rock-salt PbSe; HSE06; bulk modulus: 51 GPa [observed: bulk modulus 54 GPa (cubic, from elastic constants)]
cubic Laves phase GdIr2; LDA; magnetic moment: 2.3 μB/atom [observed: saturation moment per atom 2.3 μB (MgCu2 type, 0 K)]
half-Heusler TiCoSb in F-43m; BEEF-vdW; isotropic shear modulus: 74.1 GPa; isotropic Young's modulus: 188 GPa; isotropic Poisson's ratio: 0.271; elastic constant C11: 252 GPa; elastic constant C12: 80.3 GPa; elastic constant C13: 80.3 GPa [observed: Young's modulus 196 GPa (half-Heusler, polycrystal, spark plasma sintered, PEM)]
Bi2Ga4O9 in Pbam; BLYP; theoretical band gap: 2.9 eV [observed: band gap 2.75 eV (powder)]
orthorhombic RbCuZrSe3 in Cmcm; r2SCAN; volume: 26 Å³/atom
hexagonal Mn3Sn in P6_3/mmc; HSE06+D3 (remark: D3 may have made this false); volume: 17 Å³/atom [observed: volume 15.77 Å³/atom (diffraction)]
cubic elpasolite Cs2KMnF6; BLYP; lattice constant a: 9.307 Å [observed: a = 9.067 Å (single crystal, single-crystal X-ray diffraction)]
CsTi3Bi5 in P6/mmm; BEEF-vdW; magnetic moment: 0.0 μB/atom
SrHfO3 in Pnma; PBE; volume: 14 Å³/atom
polydymite (Ni3S4); B3LYP; lattice constant a: 9.760 Å [observed: a = 9.48 Å]
rock-salt LaSe in Fm-3m; optB88-vdW; lattice constant a: 6.103 Å [observed: a = 6.063 Å (X-ray diffraction)]
tongbaite (Cr3C2); OFR2; isotropic shear modulus: 177 GPa; isotropic Young's modulus: 451 GPa; isotropic Poisson's ratio: 0.275; elastic constant C11: 498 GPa; elastic constant C12: 226 GPa; elastic constant C13: 236 GPa [observed: shear modulus 182 GPa (polycrystal, ultrasonic interferometry), Young's modulus 373.13 GPa, Poisson's ratio 0.28]
orthorhombic BaSi2O5, on the r2SCAN+D4 structure; r2SCAN (remark: of the electrons alone, at long wavelengths); refractive index: 1.63; birefringence: 0.0288 [observed: refractive index 1.617 (sanbornite (β, orthorhombic), at 589 nm, single value for biaxial crystal)]
alpha-CaB4O7; rev-vdW-DF2; formation energy: -2.7 eV/atom [observed: formation enthalpy -2.887 eV/atom (single crystal, 298 K)]
tetragonal Eu2ZnGe2OS6 in P-42_1m; rVV10; formation energy: -1.3 eV/atom
zinc-blende CdTe in F-43m, on the r2SCAN+rVV10 structure; r2SCAN+rVV10 with independent particles and r2SCAN+rVV10's gap, where absorption reaches 1 per μm; theoretical optical gap: 1.22 eV [observed: band gap 1.5 eV (sphalerite, at Γ)]
zinc-blende HgSe; SCAN (remark: without LO-TO splitting); highest zone-center phonon: 109 cm-1 [observed: highest zone-centre phonon 133 cm⁻¹ (90 K, Raman scattering)]
BaNd2ZnO5 in I4/mcm; r2SCAN+rVV10; lattice constant a: 6.745 Å; lattice constant c: 11.518 Å [observed: a = 6.775, c = 11.548 Å (diffraction)]
C15 ZrMo2 in Fd-3m; OFR2; formation energy: -0.1 eV/atom [observed: formation enthalpy -17.4 kJ/mol (powder, high-temperature direct synthesis calorimetry)]
monoclinic Tl2CeP2S7 in P2_1/c; HSE06; theoretical least direct gap: 3.30 eV
monoclinic GeP in C2/m; PET-OMATPES (a learned potential that was trained on r2SCAN), at its own relaxed structure and not DFT's; volume: 23 Å³/atom [observed: volume 20.75 Å³/atom (90 K, diffraction)]
PrRu4P12 in Im-3; SCAN; isotropic shear modulus: 113 GPa; isotropic Young's modulus: 280 GPa; isotropic Poisson's ratio: 0.238; elastic constant C11: 324 GPa; elastic constant C12: 105 GPa; elastic constant C13: 105 GPa
rhombohedral CuSiO3·H2O in R-3; r2SCAN; volume: 10 Å³/atom [observed: volume 9.92 Å³/atom (diffraction)]
c-ZrO2; revPBE; volume: 11 Å³/atom [observed: volume 10.99 Å³/atom (diffraction)]